In experiments on Rb2Sn2O3 (R-3m), the volume is 23.07 Å³/atom (diffraction). We ran DFT-r2SCAN on Rb2Sn2O3 (R-3m) and found that its volume is 23 Å³ per atom.

We ran r²SCAN+rVV10 on BAsO3 (Pbcm) and found that its volume is 12 Å³ per atom.

When KGaMo2O8 (P-3m1) is calculated with DFT-r2SCAN, the volume is 16 Å³ per atom.

When TaOs2Zn (Fm-3m) is calculated with DFT-PBE, the volume is 15 Å³ per atom.

When Zr3Pt4Sb4 (I-42m) is calculated with r²SCAN+rVV10, the volume is 23 Å³ per atom.

When CuMn2S3 (Cmc2_1) is calculated with DFT-r2SCAN, the volume is 20 Å³ per atom.

When Na2SnS3 (Cc) is calculated with DFT-PBEsol, the volume is 24 Å³ per atom.

We ran DFT-r2SCAN on LiCa4Ge3 (I4/mcm) and found that its volume is 26 Å³ per atom.